Calculated properties

Ca2Pt3AlGe4 (P-4m2, No. 115); r2SCAN-L; density of states within about 0.4 eV of the Fermi energy 0.409 states/eV per atom
T′-La2CuO4 (I4/mmm), Sb substituting for Cu, 1 in 5; r²SCAN (remark: doubtful: the average over energy may be far from the value at the Fermi level itself, and can even change the other way); density of states within about 0.4 eV of the Fermi energy 0.103 states/eV per atom
Cu8Ni4In3Sn (I4mm, No. 107); HSE; volume per atom 13.7 A^3/atom
Cd2SSe (P3m1); HSE06@PBE; calculated band gap 1.54 eV
TiCoAl (P63/mmc, No. 194); HSE; calculated band gap 0.00 eV
RuAsTe (001) (P21/c, No. 14), 8.8 Å thick film; HSE (remark: doubtful: it includes the strain energy of another functional's geometry); specific surface energy 1.20 J/m^2
RuCu5 (100) (C2/m, No. 12), 15.4 Å thick film; rMS-RPBEl; density of states within about 0.2 eV of the Fermi energy 0.557 states/eV per atom
CdSe (P42/mnm), (001) surface, 6.5 Å film; HSE; specific surface energy 0.35 J/m^2
HfTaW2Si2 (Fmm2, No. 42), neutral Hf vacancy (V_Hf), 36-atom simulation cell; r²SCAN; mean outward displacement of first-shell atoms from the defect site -0.047 Å; largest displacement magnitude among host-lattice atoms 0.326 Å
ScBi3S6 (P21/m, No. 11); HSEsol+SOC; calculated band gap 1.00 eV
ordered MoSe0.5Te1.5 (Cm, No. 8), sheet, 3 layers thick; rVV10 (remark: doubtful); EA 4.61 eV
ScNiAl2, (001) film, approximately 13 Å thick, with Sn on the outermost Al sites; HISS (remark: doubtful: the average over energy may be far from the value at the Fermi level itself, and can even change the other way); density of states within about 0.2 eV of the Fermi energy 0.529 states/eV per atom
SrIn2P2 (C2/m, No. 12); GGA-PBEsol; bulk modulus B0 56 GPa
Sr3MgIn (001) (Cmcm, No. 63), 11.5 Å thick film; LDA; work function 1.96 eV
Sr4Ir4Ga2SiGe (I4mm); HSE (remark: doubtful: it includes the strain energy of another functional's geometry); energy of mixing ΔE_mix (reference states: Sr2Ir2GaGe and Sr2Ir2GaSi, both in space group P4mm) -0.938 meV atom⁻¹
CsInBr3 (R-3); GAM; hole effective mass mh* harmonically averaged over directions 0.567 m_e
CoPtPdNi (100) (I-4m2, No. 119), 5.6 Å thick film; GGA-PBEsol; mean nearest-neighbour distance 2.548 Å; separation of the film's two opposite outermost atomic planes 3.825 Å; closest atom–atom distance 2.505 Å
Ga6Al2N7P (P3m1, No. 156), As at the N position (As_N) (site 3 of 7), As doping level: 14.3%; r²SCAN; density of states within about 0.4 eV of the Fermi energy 0.068 states/eV per atom
Pt2Cu13 (010) (P-1, No. 2), 10.7 Å thick film; GGA-PBEsol; work function 4.78 eV
KBiSeTe (11-20) (R3m, No. 160), 4.4 Å thick film; GAM; EA 2.74 eV
ZrSn3S7Se (Pm, No. 6); HISS; calculated band gap 1.50 eV
Rb2PtTe2 (Immm), (100) surface, 4.0 Å film; HISS+SOC (remark: doubtful: it includes the strain energy of another functional's geometry); specific surface energy 0.51 J/m^2
SrY3In4 (P4/mmm, No. 123), neutral Sr vacancy (V_Sr), 32-atom simulation cell; GGA-PBEsol; density of states within about 0.4 eV of the Fermi energy 0.635 states/eV per atom
MgLaPd (10-10) (P-62m, No. 189), 19.8 Å thick film; rev-vdW-DF2; work function 2.89 eV
HfZrTa2Te8 (P-3m1, No. 164), neutral Te interstitial (Te_i), 36-atom supercell, referenced to the pure elements; MACE-MPA-0 (machine-learned potential) (remark: doubtful: it includes the strain energy of another functional's geometry); formation enthalpy 1.10 eV
YCo2Ge2 (I4/mmm, No. 139); PET-OMat-S (machine-learned potential); volume per atom 15.9 A^3/atom
Pt3O4 (platinum(II,IV) oxide) (Pm-3n, No. 223); GGA-PBEsol; density of states within about 0.4 eV of the Fermi energy 0.670 states/eV per atom
Y2Rh3Cu (R-3m, No. 166), neutral Rh vacancy (V_Rh), 24-atom simulation cell; HSE12; density of states within about 0.4 eV of the Fermi energy 0.466 states/eV per atom
Ir3InAl2 (110) (P4/mmm, No. 123), 4.2 Å thick film; r2SCAN+rVV10; density of states within about 0.2 eV of the Fermi energy 0.749 states/eV per atom
KYbS2, (11-20) film, about 8 Å thick, with Cs for the outermost K; HSEsol (remark: 4f levels left out); VBM depth below vacuum 4.79 eV
Mg3Y3CuZnGa (P3, No. 143), neutral Ga interstitial (Ga_i), 27-atom simulation cell; WC; density of states within about 0.4 eV of the Fermi energy 0.631 states/eV per atom
VCo3 (Pm-3m); GGA-PBEsol; lattice parameter along the a axis 3.466 Å [experimental value: a = 3.562 Å (polycrystal, X-ray diffraction)]